First-principles data

trigonal thallium gallium sulfide TlGaS₂ [#156] by HSE06@PBE => theoretical band-gap energy 1.12 eV; vs experiment: TlGaS2 (C2/c): band gap 2.45 eV (direct)
rhombohedral Fe₃TeO₆ [#146] by PET-OMat-S (machine-learned potential) => lowest optical phonon frequency at Γ (imaginary shown as negative) 141.4 1/cm
cubic intermetallic Al₃In [#221] by r²SCAN => density of states within about 0.2 eV of the Fermi energy 0.392 states/eV per atom, Fermi velocity averaged over the Fermi surface 13.22 10⁵ m/s
MnP-type NiSi, at 5 GPa by GGA-PBEsol (remark: without LO-TO splitting) => top zone-centre optical mode 423 1/cm; vs experiment: NiSi (Pnma): highest zone-centre phonon 398 cm⁻¹ (film, Raman scattering at room temperature)
trigonal W₂SSe₃ [#156], -1.5% uniaxial strain along [1-100], other dimensions held by PET-OMat-S+D3(BJ) (machine-learned potential) => ΔE vs. the undeformed cell 2.813 meV atom⁻¹, axial stress under uniaxial loading (tensile positive) -3.156 GPa
3R-MoS2 [R3m], +1.5% biaxial strain in the (0001) plane, other dimensions held by PBE0@PBE => theoretical minimum direct band gap 2.730 eV
shandite Co₃Sn₂S₂, spins ferromagnetic by GGA-PBEsol => net magnetic moment μ 0.14 μB per atom; vs experiment: Co3Sn2S2 (R-3m): saturation moment per atom 0.1286 μB (single crystal, 2 K, SQUID magnetometry)
spinel MnIn₂O₄ by HSE => theoretical minimum direct band gap 2.150 eV, highest spin magnetic moment among all atomic sites 4.154 Bohr magnetons